Calculated properties

| Compound | Symmetry | System | experiment | Theory | Result |
|---|---|---|---|---|---|
| RbIF8 | Amm2 | - | - | r²SCAN | phonon frequency ω of the strongest Raman-active mode with ω > 50 cm⁻¹ 591 cm-1; Raman scattering efficiency of the strongest peak above 50 cm⁻¹ 115.7 10⁻⁹ per cm and steradian; combined scattering efficiency of all Raman peaks above 50 cm⁻¹ (longitudinal optical phonons omitted) 255.8 10⁻⁹ per cm and steradian; contribution of the strongest Raman mode to the total peak area above 50 cm⁻¹ (without longitudinal optical modes) 45 %; highest zone-centre vibrational wavenumber excluding the longitudinal-optical (LO) shift 591 cm-1 |
| cubic Sr<sub>2</sub>SiO<sub>4</sub> | Fd-3m | - | Sr2SiO4 (Pnma): formation enthalpy -2270.5 kJ/mol (298 K) | r²SCAN | ΔE<sub>f</sub> -2.92 eV per atom |
| triclinic SrB<sub>6</sub>O<sub>10</sub> | P1 | - | - | r²SCAN | total magnetic moment per atom 0.00 μ_B/atom |
| layered hexagonal MgMoN<sub>2</sub> | - | - | - | r²SCAN | mass per unit volume 6.38 g/cc; energy relative to competing phases -217 meV per atom; E<sub>coh</sub> per atom 5.30 eV per atom |
| rhombohedral KVWBr<sub>6</sub> | R3 | - | - | r²SCAN+rVV10 | mass per unit volume 4.81 g/cc; energy relative to competing phases 137 meV per atom; E<sub>coh</sub> per atom 3.58 eV per atom |
| Li5Mg2B3N6 | P3m1 | - | - | HSE | computed smallest direct gap 3.44 eV |
| SrCd2I6 | P-3m1 | - | - | HSE06+D3 | V/N 36.8 Å³ per atom |
| hexagonal Cs<sub>6</sub>BiSb | P-6 | - | - | GGA-PBE | ΔE<sub>f</sub> -0.35 eV per atom |
| Gd2Co2Ru3Ga9 | I4/mmm | - | - | r²SCAN | mass per unit volume 9.04 g/cc; E<sub>coh</sub> per atom 4.29 eV per atom; total density of states (TDOS) at E<sub>F</sub> 0.328 per eV per atom |
| AlV2BO8 | C2 | - | - | r²SCAN | mass per unit volume 2.38 g/cc; energy relative to competing phases 38 meV per atom; E<sub>coh</sub> per atom 6.13 eV per atom |
| orthorhombic TaMnSi | Pnma | - | - | GGA-PBE | ΔE<sub>f</sub> -0.57 eV per atom |
| orthorhombic MoTcFeB<sub>2</sub> | Cmmm | transition: Néel | - | PBE linear response | Weiss constant θ from linear-response J<sub>ij</sub> 8 K; magnon band width W<sub>mag</sub> (linear-response method) 128 meV; magnon velocity from linear response 32.1 km s⁻¹ |
| tetragonal KMnFeP<sub>2</sub> | P4<sub>2</sub>/mmc | - | - | r²SCAN+rVV10 | ΔE<sub>f</sub> -0.58 eV per atom |
| α-CaAlF<sub>5</sub> | - | - | volume 13.09 Å³/atom (diffraction) | GGA-PBE | V/N 13.6 Å³ per atom |
| LiYFeH6 | F-43m | - | - | HSE | computed smallest direct gap 4.03 eV |
| MnPdCuIn | F-43m | - | - | r²SCAN | shear modulus 33 GPa; Young's modulus 91 GPa |
| tetragonal LiOsBrF<sub>5</sub> | P4/n | - | - | r²SCAN | total magnetic moment per atom 0.00 μ_B/atom |
| KNi2Ge2 | I4/mmm | - | - | r²SCAN | V/N 20.2 Å³ per atom |
| tetragonal La<sub>2</sub>BiO<sub>2</sub> | I4/mmm | - | - | r²SCAN | ΔE<sub>f</sub> -2.93 eV per atom |
| Sc2HfO4S | P63/mmc | - | - | GGA-PBE | total magnetic moment per atom 0.00 μ_B/atom |
| tetragonal CsBa<sub>2</sub>Cl<sub>5</sub> | I4/mcm | - | - | GGA-PBE | mass per unit volume 3.41 g/cc; energy relative to competing phases 36 meV per atom; E<sub>coh</sub> per atom 3.90 eV per atom |
| rhombohedral TlBiSe<sub>2</sub> | R-3m | - | - | r²SCAN+rVV10 | ΔE<sub>f</sub> -0.51 eV per atom |
| cubic SiTe | Fm-3m | - | - | GGA-PBE | total magnetic moment per atom 0.00 μ_B/atom |
| rhombohedral Ba<sub>2</sub>Ca<sub>2</sub>As<sub>2</sub>Te | R-3m | - | - | r²SCAN+rVV10 | V/N 35.5 Å³ per atom |
| rhombohedral Na<sub>3</sub>VO<sub>4</sub>·3H<sub>2</sub>O | R3 | - | - | r²SCAN+rVV10 | ΔE<sub>f</sub> -1.71 eV per atom |
| NaAuF4 | I4/mcm | - | - | r²SCAN | total magnetic moment per atom 0.00 μ_B/atom |
| Ce2Ti3O9 | P4/mmm | - | - | r²SCAN+U | computed smallest direct gap 0.56 eV |
| rhombohedral NaLuSe<sub>2</sub> | R-3m | - | - | r²SCAN | mass per unit volume 6.02 g/cc; energy relative to competing phases -148 meV per atom; E<sub>coh</sub> per atom 4.55 eV per atom |
| PbAlF5 | Cmmm | - | - | r²SCAN+rVV10 | mass per unit volume 6.22 g/cc; E<sub>coh</sub> per atom 4.86 eV per atom |
| BaCaP2O6 | P312 | - | - | r²SCAN+rVV10 | V/N 15.9 Å³ per atom |
| orthorhombic FeRh<sub>2</sub>O<sub>4</sub>(OH) | Imm2 | - | - | r²SCAN+rVV10 | V/N 10.0 Å³ per atom |
| monoclinic TlBiO<sub>2</sub> | P2<sub>1</sub>/m | - | - | r²SCAN | clamped-ion permittivity ε<sub>∞</sub> computed with the r2SCAN functional 6.13 |